Compound  Symmetry  System  Functional  Remark  Result  measured
Ba2La2ZnW2O12  R-3  -  WC  -  calculated min. direct gap 3.297 eV  band gap 3.75 eV (powder, diffuse reflectance)
monoclinic BrI₃Mg₄S₂  Cm  cell parameters taken from Mg₄Se₂I₃Br  HSE06+D3(BJ)  -  calculated min. direct gap 3.461 eV; hole effective mass mh* harmonically averaged over directions 0.548 m_0  -
In6P3AsSb2  P3m1  +2% uniaxial strain along [0001]  M06-HF  -  calculated min. direct gap 4.069 eV  -
rhombohedral Li₆UO₆ (hexalithium uranate)  R3̄m  +3% [11̄00] uniaxial strain, lateral dimensions fixed  DD-RSH-CAM  -  calculated min. direct gap 6.537 eV  -
C24H12B2N4S4  P-1  at 2 GPa  DD-r2SCANH  doubtful: the k-mesh, or the interpolation on it, may be too coarse  calculated min. direct gap 1.280 eV  -
cubic Mg₂Se₄Sn  Fd3̄m  (001) biaxial strain, ε = +0.8%  HSE06  -  calculated min. direct gap 0.478 eV; strain-induced change in total energy 0.680 meV atom⁻¹; mean in-plane stress σ∥ (positive = tensile) 0.577 GPa  -
PbTa2O6  P-31m  -  HSE06  -  calculated min. direct gap 4.438 eV; hole effective mass mh* harmonically averaged over directions 0.612 m_0  -
trigonal Hg₃S₆Te₂Zn₅  P3m1  -  HSE06  -  calculated min. direct gap 0.613 eV  -
tetragonal CdPb₃Se₄  P4/mmm  (100) biaxial strain, ε = -2%  B1WC  -  calculated min. direct gap 0.641 eV  -
C2H4N2O2  P21/c  at 1.5 GPa  LAK  -  calculated min. direct gap 3.880 eV  -
CuBSeS  P-4  -  M06  -  calculated min. direct gap 3.463 eV  -
monoclinic Sc₂O₃ (scandia)  C2/m  under +1.2% shear between [001] and [010]  vdW-DF-cx  -  calculated min. direct gap 3.894 eV  unstrained Sc2O3 (cubic, Ia-3): band gap 6.0 eV